Computed values

| formula | space group | functional | bulk modulus [GPa] | measured |
|---|---|---|---|---|
| GaTiTaO6 | P42nm | r²SCAN | 236 | - |
| D022-MgAl3 | I4/mmm | GGA-PBEsol | 69 | - |
| cubic La2O3 | Ia-3 | r2SCAN+U | 119 | La2O3 (P-3m1): bulk modulus 113 GPa (powder, high-pressure equation of state) |
| Ba3CoO5 | I4/mcm | r2SCAN+U | 78 | - |
| KC3O5N4H | P21/c | r²SCAN | 19 | - |
| CaNi3 | R-3m | r²SCAN | 116 | - |
| KCaCuMg2V3O12 | C2/c | r2SCAN+U | 94 | - |
| Ga2Ti7O6 | C2/m | r²SCAN | 179 | - |
| MnP-type NiSi | Pnma | r²SCAN | 181 | bulk modulus 165 GPa (powder, 300 K, synchrotron X-ray diffraction in a diamond anvil cell) |
| CdAlSbS | R3m | r2SCAN+rVV10 | 57 | - |
| perovskite RbMnF3 | Pm-3m | r2SCAN+U | 69 | bulk modulus 67.5 GPa (single crystal, 300 K, from measured elastic constants, sound velocity) |
| FeCr2O4 | I41/amd | r2SCAN+U | 193 | FeCr2O4 (phase not stated): bulk modulus 203.3 GPa (293 K, cubic, from single-crystal elastic constants) |
| Cs2RuO4 | Pnma | r²SCAN | 23 | - |
| CsYBeTe3 | Cmcm | r2SCAN+rVV10 | 23 | - |
| Zn3MnS4 | P3m1 | r2SCAN+rVV10 | 76 | - |
| Ba4Ti11O26 | P1 | r2SCAN+U | 128 | - |
| NiGaSn | Pnma | r²SCAN | 102 | - |
| Co7NiSi16 | Fm-3m | r²SCAN | 196 | - |
| Mg2InPN4 | Pmn21 | r²SCAN | 157 | - |
| Fe6GaAl5 | Cmmm | r²SCAN | 140 | - |
| Ba3Cr2WO9 | P63/mmc | r²SCAN | 141 | - |
| L21 Co2MnAl | - | r²SCAN | 198 | - |
| Ca3Pd4Si4 | Immm | r²SCAN | 102 | - |
| Fe5B3 | I4/mcm | r²SCAN | 228 | - |
| ordered Hf0.5Zr0.5N | R-3m | r²SCAN | 270 | - |
| Fe3Rh | P4/mmm | r²SCAN | 201 | - |
| YAl3N4 | Pmn21 | r²SCAN | 178 | - |
| Mn3Fe3Ga2 | Pmmm | r²SCAN | 121 | - |
| Li5IrZn2 | Pbam | r²SCAN | 44 | - |
| Y3Zn2Ga9 | Immm | r²SCAN | 82 | - |
| double perovskite La2MnTiO6 | - | r2SCAN+U | 159 | - |
| TlPaO3 | Fd-3m | r²SCAN | 92 | - |